Calculated properties

Crystal & Space group & System & Theory & Result & experimental value \\
\hline
(P, In)-codoped CdTe (10^17.5 and 10^16.3 cm⁻³, respectively) grown at 900 °C and an anion share of 0.3 & - & - & VASP (PBEsol with hybrid band edges) & common logarithm of the number of holes per cubic centimeter 17.30; log10 dopant solubility [cm^-3] 18.63; supersaturation of the dopant -0.458 eV & - \\
Tl(BF4)F2 & Pnma & - & r²SCAN+rVV10 & net magnetization 0.00 μB/atom & - \\
cubic dicalcium germanide & - & - & DFT (r2SCAN) & heat of formation -0.72 eV atom⁻¹ & - \\
DyNi4P2 & P42/mnm & - & DFT (r2SCAN) & heat of formation -0.87 eV atom⁻¹ & - \\
triclinic magnesium pyroborate & - & - & DFT (r2SCAN) & r2SCAN high-frequency relative permittivity 2.69 & - \\
TiNb & Pm-3m & - & DFT (r2SCAN) & atomic volume 17.7 Å^3/atom & - \\
lithium antimonate & Fddd & - & DFT (r2SCAN) & ρ 4.97 g/cm3; decomposition energy (negative if stable) 59 meV atom⁻¹; crystal binding energy relative to isolated atoms 4.32 eV atom⁻¹ & - \\
ThCo2GaGe & P4/nmm & - & DFT (r2SCAN) & ρ 9.81 g/cm3; crystal binding energy relative to isolated atoms 4.88 eV atom⁻¹ & - \\
rubidium cadmium chloride & Pnma & - & r²SCAN+rVV10 & atomic volume 26.6 Å^3/atom & volume 26.90 Å³/atom (diffraction) \\
NC|Si3|CN at −3% strain with 20×10¹² holes per cm² & - & - & DFT (r2SCAN) & Stark contribution to the band-gap shift -4 meV; Vg -5.43 V; capacitance-equivalent SiO₂ thickness 1.67 nm & - \\
CsCl-type ruthenium monosilicide(1 1 0) slab & Pm-3m & - & DFT (r2SCAN) & surface energy γ 1.68 J m-2 & - \\
PtInCl7 & C222 & - & r²SCAN+rVV10 & net magnetization 0.00 μB/atom & - \\
Cs2Pb2O3 & I213 & - & DFT (r2SCAN) & net magnetization 0.00 μB/atom & - \\
KCaP & P4/nmm & - & r²SCAN+U, at the ground state's structure & estimated depth of the Eu²⁺ 5d level below the conduction band minimum 0.28 eV & - \\
clinobarylite (BaBe2Si2O7) & - & - & DFT (r2SCAN) & net magnetization 0.00 μB/atom & - \\
BiIrWO6 & P21/c & - & DFT (r2SCAN) & atomic volume 12.7 Å^3/atom & - \\
RbPd2P2 & I4/mmm & - & DFT (PBE) & ρ 5.10 g/cm3; crystal binding energy relative to isolated atoms 3.49 eV atom⁻¹; N(EF) 0.46 per eV per atom & - \\
cubic perovskite AgZnF3 & - & - & r²SCAN+rVV10 & heat of formation -2.01 eV atom⁻¹ & - \\
Mg2P2Se6 & R-3 & - & r²SCAN+rVV10 & heat of formation -0.73 eV atom⁻¹ & - \\
LaNiSnH(2 1 0) slab & Pnma & non-spin-polarized & r²SCAN+rVV10 & workfunction 3.04 eV & - \\
Sr2Al2O5 & Ima2 & - & NEVPT2 & energy of the ⁴T2 crystal-field band of trivalent chromium 1.90 eV; position of the Cr³⁺ ⁴T_1(⁴F) absorption band 2.96 eV & - \\
zinc pyrophosphate & P21/c & - & DFT (r2SCAN) & atomic volume 10.9 Å^3/atom & Zn2P2O7 (C2/c): volume 11.02 Å³/atom (350 K, diffraction) \\
PdAl3 & Pnma & - & DFT (r2SCAN) & heat of formation -0.48 eV atom⁻¹ & - \\
PtSbS & P213 & - & r²SCAN+rVV10 & ρ 9.64 g/cm3; decomposition energy (negative if stable) 21 meV atom⁻¹; crystal binding energy relative to isolated atoms 4.46 eV atom⁻¹; N(EF) 0.41 per eV per atom & - \\